Calculated properties

Formula & Space group & Case & Functional & Remark & Result & experiment \\
\hline
InAlPAs & P3m1 & (11-20) surface, 6.2 Å film & HSE06@PBE & - & electron affinity (EA) 4.18 eV & - \\
ZnSnF$_{6}$ (zinc hexafluorostannate) & Pm, no. 6 & - & PBE & - & lattice parameter along the a axis 4.201 Å; lattice constant b 5.688 Å; c lattice constant 5.049 Å & - \\
GaAlSb$_{2}$ & R3m, no. 160 & (11-20) face, 6.5 Å thick film & LDA & doubtful: it includes the strain energy of another functional's geometry & specific surface energy 0.71 J m-2 & - \\
MgI2O6 & P3 & neutral I interstitial, 27-atom cell, from the pure elements & MACE-MPA-0+D3(BJ) (machine-learned potential) & - & ΔE$_{f}$ 2.83 eV & - \\
NiSi2 & Fm-3m & - & vdW-DF2 & - & mean density of states in a window of roughly ±0.4 eV centred on E$_{F}$ 0.272 states/eV per atom & - \\
rock-salt LiCl & Fm-3m & - & PBEsol & - & total (electronic + ionic) dielectric constant 11.5 & static permittivity 10.83 (4.2 K) \\
Au4Ga7Al & Amm2 & neutral Ga-on-Au antisite (next to 8 Ga), 24-atom cell & PBEsol & - & average displacement of first-nearest-neighbor atoms away from the defect site 0.025 Å; largest displacement of a host atom 0.045 Å & - \\
NbMo$_{2}$CN$_{2}$ & P3m1, no. 156 & - & PBE & - & lattice parameter along the a axis 2.924 Å; c lattice constant 8.545 Å & - \\
Sb$_{2}$Te$_{3}$ (antimony tritelluride) & R-3m, no. 166 & - & PBE+D3 & - & V/N 32.7 Å³ per atom & volume 31.97 Å³/atom (302 K, diffraction) \\
Janus SnSSe & P3m1, no. 156 & two-dimensional (2D) nanosheet, 1-layer & LDA & doubtful & ionization potential (IP) 6.19 eV & - \\
CsCl-type CaTl & Pm-3m, no. 221 & neutral Tl vacancy (V$_{Tl}$), 32-atom simulation cell, Tl-rich chemical potentials & PBE & doubtful & ΔE$_{f}$ 1.07 eV & - \\
TaW & Cmme, no. 67 & (0 1 0) face, 9.2 Å thick film & r2SCAN & - & mean density of states in a window of roughly ±0.2 eV centred on E$_{F}$ 0.735 states/eV per atom & - \\